1. AgBaNaSe4Sn (space group I-4): DFT (PBEsol) lowest optical-branch frequency at the BZ center (negative for an imaginary mode) 31.43 cm^-1
2. GaNiY (space group P-6m2): optPBE-vdW enthalpy of formation -0.63 eV atom⁻¹
3. Cs3Tl2InO6 (space group C2/m): DFT-LDA conduction-band effective mass 0.28 m0
4. AgCu (space group Fd-3m): rSCAN (remark: doubtful) DOS within ~0.2 eV of E_F 0.295 states/eV per atom
5. RbNaTeI6 (space group P312): DFT (PBEsol) (remark: without LO-TO splitting) highest phonon wavenumber at q = 0 (without LO–TO splitting) 171 cm^-1
6. Mg2Se5Zn3 (space group R3m): TM hole eff. mass (directional harmonic avg.) 0.387 m0
7. Mg2STe3Zn2 (space group Pm): PET-OMat-S (machine-learned potential) enthalpy of formation -0.69 eV atom⁻¹
8. Al7Pt (space group P2/m): HSEsol+SOC theoretical energy gap 0.00 eV
9. F6InZn (space group R-3), [0001]–[1-100] shear strain: +5.4%: DFT (r2SCAN) DOS within ~0.2 eV of E_F 0.860 states/eV per atom, strain energy E_s 4.828 meV atom⁻¹, tangential stress 2.099 GPa
10. Hf3S8W (space group P-6m2): optB88-vdW lowest optical-branch frequency at the BZ center (negative for an imaginary mode) 31.21 cm^-1
11. Ta4N3 (space group I4/mmm): DFT (PBEsol) (remark: without LO-TO splitting) highest phonon wavenumber at q = 0 (without LO–TO splitting) 652 cm^-1
12. Fe7MnN2 (space group I4/mmm): MACE-MPA-0 (machine-learned potential) Voigt–Reuss–Hill shear modulus 96.06 GPa, VRH Young's modulus 249.6 GPa, highest Γ-point phonon frequency of the simulation cell 627.3 cm^-1, polycrystalline Poisson's ratio ν (Hill average) 0.299, longitudinal wave speed c_L in a polycrystal 6.749 km s⁻¹, polycrystalline shear wave velocity 3.613 km s⁻¹
13. hexagonal NbSi2: MS-PBEl DOS within ~0.2 eV of E_F 0.375 states/eV per atom
14. BaHN (space group I4mm): r²SCAN+D3(BJ) conduction-band effective mass 0.46 m0
15. AlCuY2 (space group Fm-3m): DFT (r2SCAN) enthalpy of formation -0.33 eV atom⁻¹
16. AsGa4Sb3 (space group P3m1): hybrid DFT (HSE06) DOS within ~0.2 eV of E_F 0.016 states/eV per atom
17. Hf3SSe (space group Cmcm): DFT (r2SCAN) theoretical energy gap 0.00 eV
18. CsAuF5 (space group C2/m): PET-MAD-S 1.6 (machine-learned potential) Voigt–Reuss–Hill shear modulus 12.33 GPa, VRH Young's modulus 31.40 GPa, polycrystalline Poisson's ratio ν (Hill average) 0.274, longitudinal wave speed c_L in a polycrystal 2.664 km s⁻¹, polycrystalline shear wave velocity 1.487 km s⁻¹, elastic Debye temperature θ_D 187.8 K
19. InN4ScY2 (space group Cmmm), -2% axial strain in the [010] direction: DFT (PBEsol) strain energy E_s 4.328 meV atom⁻¹, uniaxial normal stress (compression negative) -5.272 GPa
20. Ag2Ga2Mg2S3Se3 (space group P1): DFT (r2SCAN) hole eff. mass (directional harmonic avg.) 0.997 m0, highest Γ-point phonon frequency of the simulation cell 389.8 cm^-1, mixing energy relative to MgAgGaSe3 and MgAgGaS3 in the Cm structure 4.635 meV atom⁻¹
21. AlNbO6Sn2 (space group Pmm2), with the lattice vectors of Pb2AlNbO6: DFT (PBEsol) theoretical energy gap 1.38 eV
22. lime (CaO), +1.6% axial strain in the [110] direction: DFT (PBEsol) volume per atom 13.7 Å³/atom [measured: unstrained CaO (Fm-3m): volume 13.92 Å³/atom (298 K, diffraction)]
23. In4Al2NAs5 (space group Pm): PBEsol+D3(BJ) (remark: doubtful: it includes the strain energy of another functional's geometry) enthalpy of formation -0.11 eV atom⁻¹
24. Sc6In2CN (space group Fm-3m): PET-OMAD-S (machine-learned potential) enthalpy of formation -1.00 eV atom⁻¹
25. Ca3Cd2Cu2As4 (space group P-3m1), -1.5% biaxial strain in the (11-20) plane: DFT (PBEsol) (remark: without LO-TO splitting) highest phonon wavenumber at q = 0 (without LO–TO splitting) 245 cm^-1
26. CsPb2F5 (space group I4/mmm): LDA (VWN) conduction-band effective mass 0.42 m0
27. Mo2B (space group P-31m): hybrid DFT (HSE06) volume per atom 12.8 Å³/atom [measured: Mo2B (I4/mcm): volume 12.15 Å³/atom (diffraction)]
28. L12 HfPt3: SG4 volume per atom 15.7 Å³/atom [measured: HfPt3 (P63/mmc): volume 15.83 Å³/atom (diffraction)]
29. AgIn4Ni (space group P4/mmm), pressurized to 1.5 GPa: DFT (PBEsol) lowest optical-branch frequency at the BZ center (negative for an imaginary mode) 76.93 cm^-1
30. orthorhombic SSn (space group Pnma): WC theoretical energy gap 0.89 eV [measured: band gap 1.09 eV (orthorhombic, 300 K)]
31. PdZn3 (space group P63/mmc): OFR2 enthalpy of formation -0.33 eV atom⁻¹
32. AgCsMgTe2 (space group I-4m2), uniaxial [100] strain of +3%, laterally clamped: PBEsol+D3(BJ)-ATM theoretical energy gap 1.67 eV